First-principles data

Pb2HfO6 (space group P42/mnm) by HSE06+D3 => theoretical least direct gap 2.42 eV, density 9.66 g/cm³, energy above competing phases 42 meV/atom
NiIn2 (space group P4/mmm) by DFT (r2SCAN) => volume 19.5 Å³ per atom
TmCuIn (space group P-62m) by DFT (r2SCAN) => density 9.53 g/cm³, energy above competing phases 7 meV/atom, states at Fermi level 0.39 per eV per atom
ThOsSi3 (space group I4mm) by DFT (r2SCAN) => density 9.39 g/cm³, energy above competing phases -30 meV/atom, cohesive energy 6.30 eV/atom, states at Fermi level 0.29 per eV per atom
Ag2CrO5 (space group C2/m) by DFT (r2SCAN) => density 4.62 g/cm³, energy above competing phases 84 meV/atom, cohesive energy 3.87 eV/atom, states at Fermi level 0.19 per eV per atom
Ba3Ca2LaSi3 (space group Pmmn), (001) surface by DFT-PBE => surface energy 0.40 J/m²
CaYPt2 (space group Fm-3m) by DFT (r2SCAN) => volume 20.8 Å³ per atom
Dy3Ni6Ga2 (space group Im-3m) by DFT (r2SCAN) => density 9.50 g/cm³, energy above competing phases -17 meV/atom, states at Fermi level 0.65 per eV per atom
wurtzite lithium chloride by DD-RSH-CAM => theoretical band gap 9.82 eV [measured: LiCl (Fm-3m): optical gap 8.6 eV (lowest absorption peak)]
LiBiO2 (space group Ibam) by r2SCAN+D4 => volume 14.1 Å³ per atom [measured: volume 14.51 Å³/atom (diffraction)]
Cu (space group Fm-3m) by DFT-PBE => theoretical band gap 0.00 eV [measured: band gap 0 eV (a metal, no gap)]
Nd2MgTiO6 (space group P21/m), (11-1) surface by DFT (r2SCAN) => surface energy 1.52 J/m²
LiPaO3 (space group Pm-3m), (210) surface by DFT (r2SCAN) => ionization potential 6.06 eV
ZrO2 with an O vacancy on a threefold site next to La (Δμ(O) = −4 eV) by VASP (PBEsol, Makov-Payne) (remark: Fermi level 2 eV below the conduction edge) => formation energy 1.16 eV
silver tetraiodozincate (Ag2ZnI4) (space group Fd-3m) by DFT (r2SCAN) => volume 32.5 Å³ per atom
La2C2Te(113) (space group Cmcm) by r2SCAN+rVV10 => surface energy 1.02 J/m²